DFT results

compound  symmetry  theory  volume per atom [A^3/atom]  observed
RaCuTeF  #129  DFT (PBEsol)  23  -
Zn(OH)2  P-3m1  r2SCAN+rVV10  8  Zn(OH)2 (P212121): volume 10.66 Å³/atom (120 K, diffraction)